Compound, Space group, Case, Functional, Remark, Result, experimental value
Pb2CrO4, #139, -, r²SCAN, -, ΔE_f -1.6 eV/atom, -
RhCo4, #87, -, HSE06, -, magnetic moment 1.8 μB/atom, -
Sc2Ti4C3, #12, on the lattice of Zr4Sc2C3, PET-MAD-S 1.6 (machine-learned potential), without LO-TO splitting, highest-frequency Γ mode without LO–TO splitting 502 cm⁻¹, -
TlNaS, #129, -, LDA, -, m_e* 0.26 m₀, -
SrAgGa2Sn, #44, -, r²SCAN, -, ΔE_f -0.4 eV/atom, -
Ti3WNi2, #123, on the lattice of Ti3WIr2, PBEsol+SOC, -, calculated energy gap 0.0 eV, -
Mg5Zn2O7, #139, -, PET-MAD-S 1.6+D3(BJ) (machine-learned potential), -, bulk elastic modulus 172 GPa, -
Na3MoO3F3, #146, -3% biaxial strain in the (0001) plane, r²SCAN, -, V/N 13 Å³ per atom, unstrained Na3MoO3F3 (R3): volume 13.31 Å³/atom (diffraction)
CsCuC2, #123, -, GW (G₀W₀@HSE06), -, calculated lowest direct bandgap 3.720 eV, -
MoP, P-6m2, +3.6% shear strain between [11-20] and [0001], HSE06, -, calculated energy gap 0.0 eV, "unstrained MoP (P-6m2): band gap 0 eV (a metal, no gap)"
Ca2HgNAs, #123, -, TM, -, mean density of states in a window of roughly ±0.2 eV centred on E_F 0.229 states/eV per atom, -
Zr4NiCu3, #123, -, PBEsol, -, bulk elastic modulus 136 GPa, -
Sr2Ru2NiIrAs4, #21, -3.6% biaxial strain in the (010) plane, rev-vdW-DF2, -, V/N 19 Å³ per atom, -
CrPdFe4, #216, -, PET-OMat-S (machine-learned potential), -, bulk elastic modulus 140 GPa, -
AlIn3N2PAs, #1, -, PET-MAD-S 1.6 (machine-learned potential), -, V/N 19 Å³ per atom, -
Cd5NiO6, C2/m, -, PBEsol, without LO-TO splitting, highest-frequency Γ mode without LO–TO splitting 455 cm⁻¹, -
HfTi2VN4, P3m1, -, mBEEF, -, mean density of states in a window of roughly ±0.2 eV centred on E_F 0.485 states/eV per atom, -
Li2LaYTe4, #10, -, PET-MAD-S 1.6 (machine-learned potential), -, V/N 30 Å³ per atom, -
Li2GeSe3, #44, +2% biaxial strain in the (001) plane, HSE06, -, calculated lowest direct bandgap 1.595 eV; E(ε) − E(0) 2.811 meV/atom; mean in-plane stress σ_∥ (positive = tensile) 0.932 GPa, -
Mg3La, #139, -, optPBE-vdW, -, mean density of states in a window of roughly ±0.2 eV centred on E_F 0.738 states/eV per atom, -
Hf3ZrTi2Au3Cu3, #35, "+2.4% uniaxial strain along [001], other dimensions held", MGGAC, -, mean density of states in a window of roughly ±0.4 eV centred on E_F 0.514 states/eV per atom, -
ZnSiPSb, #24, -, PET-OMAD-S+D3(BJ) (machine-learned potential), -, ΔE_f 0.0 eV/atom, -
fluorite-type PtSn2, -, -, r²SCAN, -, mean density of states in a window of roughly ±0.2 eV centred on E_F 0.317 states/eV per atom; ⟨v_F⟩ 9.340 10⁵ m/s, -
AgBTeSe, I212121, -, HSE06, -, ΔE_f 0.0 eV/atom, -